DFT results

Calculations on Y4Au3Li [P4/mmm] (-1.2% biaxial strain in the (001) plane) with DFT-PBEsol yield a calculated band gap of 0.00 eV. Calculations on Pd2Te2IBr3 [#6] with hybrid DFT (HSE06) yield a calculated band gap of 0.42 eV. With SOGGA, we obtain for MoNi2 [#15] a calculated band gap of 0.00 eV. Calculations on ordered SrS0.2Se0.8 [#139] (at a pressure of 3 GPa) with r2SCAN+D4 yield a calculated band gap of 2.55 eV. Calculations on TaTiMo2 [#12] with r2SCAN+D3(BJ)-ATM+SOC yield a calculated band gap of 0.00 eV. Calculations on In2GaAs2Sb [#156] (-1.6% uniaxial deformation along [0001]) with TM yield a calculated band gap of 0.00 eV. Calculations on Ti2V3C4 [C2/m] (at 4 GPa) with DFT-PBEsol yield a calculated band gap of 0.00 eV. With HISS, we obtain for CaMg3Ge8 [#166] a calculated band gap of 0.00 eV. Calculations on Pb2BiNbO6 [#123] with DFT (r2SCAN) yield a calculated band gap of 0.00 eV. With hybrid DFT (HSE06), we obtain for PbGe3Si6 [#44] a calculated band gap of 0.34 eV. Calculations on Mg2Cd2Se3Te [Pm] with HISS yield a calculated band gap of 2.29 eV. With hybrid DFT (HSE06), we obtain for Dy4Pt4BiSb3 [#215] a calculated band gap of 0.00 eV. Calculations on Mn2CoRu3Sn2 [#69] with DFT-PBEsol yield a calculated band gap of 0.00 eV. Calculations on Sn2Ge3S2Se3 [#160] (-2.25% uniaxial deformation along [0001]) with hybrid DFT (HSE06) yield a calculated band gap of 0.36 eV. With HSE06+D3(BJ), we obtain for 3R-MoSSe [R3m] (+0.75% biaxial strain in the (0001) plane) a calculated band gap of 1.24 eV. Measurements on MoSSe (P3m1) find a band gap of 1.96 eV (film, 1 layer, 13 K, scanning tunnelling spectroscopy). With hybrid DFT (HSE06), we obtain for Ti2GaGe3 [Amm2] (+2.4% biaxial strain in the (001) plane) a calculated band gap of 0.00 eV. With r2SCAN+D3(BJ), we obtain for AlSe [C2/m] a calculated band gap of 1.55 eV. Calculations on massicot (plumbous oxide) ((100) plane strained biaxially by +0.5%) with hybrid DFT (HSE06) yield a calculated band gap of 2.96 eV. In experiments on unstrained PbO (massicot, Pbcm), the band gap is 2.8 eV. Calculations on Hf2Mo [#139] (in the Nb2Mo lattice) with DFT-PBEsol yield a calculated band gap of 0.00 eV. Calculations on Nb6CN5 [P-6m2] with DFT-PBEsol yield a calculated band gap of 0.00 eV. Calculations on Sr2CAs2ClBr [Cm] (-0.5% uniaxial strain along [010]) with hybrid DFT (HSE06) yield a calculated band gap of 1.84 eV. With GW (G0W0 from r2SCAN), we obtain for ordered Mg0.5Cd0.5Se [#11] a calculated band gap of 2.11 eV. Calculations on YRhPO [#129] with hybrid DFT (HSE06) yield a calculated band gap of 0.00 eV. Calculations on BiCuO4 [#65] ((001) biaxial strain, ε∥ = +1%, ε⊥ = 0) with HISS (remark: doubtful: it relaxed to a cell whose proportions differ from the given one's by over 8%) yield a calculated band gap of 0.00 eV. With DD-RSH-CAM, we obtain for Bi2STeCl2 [P3m1] a calculated band gap of 1.80 eV. With hybrid DFT (HSE06), we obtain for Ag2ZnPbSe4 [#82] a calculated band gap of 0.22 eV. With DFT (r2SCAN), we obtain for AuLaO2 [P63/mmc] a calculated band gap of 0.41 eV. Calculations on barium yttrium oxide [#63] (in the BaLa2O4 lattice) with hybrid DFT (HSE06) yield a calculated band gap of 4.58 eV. Calculations on Cd2HgZnS4 [P3m1] with GLLB-SC yield a calculated band gap of 1.62 eV. With DD-r2SCANH, we obtain for BaZnPt2O6 [#38] a calculated band gap of 2.37 eV. Calculations on ordered Cd0.6Hg0.4S [#160] with CAM-B3LYP yield a calculated band gap of 3.59 eV. With hybrid DFT (HSE06), we obtain for YZrF6 [#225] (in the ScZrF6 lattice) a calculated band gap of 0.00 eV.